{"formula": "Sr₃Fe₂MoO₉", "sg": "C2/m", "xc": "PBE+U", "energy of formation [eV per atom]": -2.54}
{"formula": "Ni₄SiGe₃", "sg": "Pm", "case": "biaxially strained by -2.4% in the (100) plane", "xc": "MACE-MPA-0 (machine-learned potential)", "volume [Å³ per atom]": 13.0}
{"formula": "Sc₂GaN₃", "sg": "I4/mmm", "xc": "DFT (PBEsol)", "shear modulus (Hill average) [GPa]": 144.6, "Young's modulus (Hill average) [GPa]": 352.8, "elastic constant C11 [GPa]": 418.0, "elastic constant C12 [GPa]": 69.52, "elastic constant C13 [GPa]": 137.3}
{"formula": "ψ-Au₃In₂", "xc": "PET-OMAD-S (machine-learned potential)", "volume [Å³ per atom]": 20.6}
{"formula": "GeSe", "sg": "P63/mmc", "xc": "HSEsol", "computed band gap [eV]": 0.00, "experimental value": "GeSe (orthorhombic distorted rocksalt, Pnma): band gap 1.1 eV"}
{"formula": "indium antimonide", "sg": "Fm-3m", "case": "in the unit cell of InAs", "xc": "DFT (LDA)", "density of states within about 0.2 eV of the Fermi level [states/eV per atom]": 0.476, "mean Fermi velocity [10⁵ m/s]": 11.62}
{"formula": "LiSrP", "sg": "P-62m", "xc": "DFT (PBEsol)", "volume [Å³ per atom]": 21.7}
{"formula": "Pt₃Cd₃Pb₂", "sg": "Pmm2", "xc": "DFT (PBEsol)", "remark": "doubtful", "density of states within about 0.2 eV of the Fermi level [states/eV per atom]": 0.359}
{"formula": "CdHgCl₂Br₂", "sg": "P2₁/m", "case": "P21/m-type order, 67% pairs of dissimilar atoms", "xc": "PET-OMAD-S+D3(BJ) (machine-learned potential)", "energy of formation [eV per atom]": -0.90}
{"formula": "Hf₂ZrS₆", "sg": "C2/m", "case": "biaxially strained by -4.5% in the (001) plane", "xc": "PBE+D3(BJ)", "lowest optical phonon at the zone centre (negative if imaginary) [cm⁻¹]": 54.51}
{"formula": "ZnPbO₂", "sg": "P4mm", "case": "[100] axis strained uniaxially by +1%", "xc": "rev-vdW-DF2", "energy relative to the unstrained cell [meV/atom]": 0.025, "uniaxial stress, positive in tension [GPa]": 0.054}
{"formula": "perovskite KTO", "case": "[111] axis strained uniaxially by -3%", "xc": "HSE06@PBE", "computed smallest direct gap [eV]": 4.304, "experimental value": "unstrained KTaO3 (Pm-3m): smallest direct gap 4.35 eV (single crystal, spectroscopic ellipsometry)"}
{"formula": "HfZr₃O₈", "sg": "Immm", "xc": "DFT (PBE)", "remark": "doubtful", "mean electron mass [electron masses]": 0.84}
{"formula": "YSi₂TaO₈", "sg": "I-4m2", "xc": "DFT (PBEsol)", "bulk modulus [GPa]": 217}
{"formula": "Sb₄SeTe₅", "sg": "P1", "case": "biaxially strained by +2% in the (100) plane", "xc": "PBE+D3(BJ)", "remark": "doubtful: it relaxed to a cell whose proportions differ from the given one's by over 8%", "volume [Å³ per atom]": 31.5}
{"formula": "VPBr", "case": "ultrathin sheet", "xc": "DFT (PBE)", "remark": "doubtful", "work function [eV]": 3.93}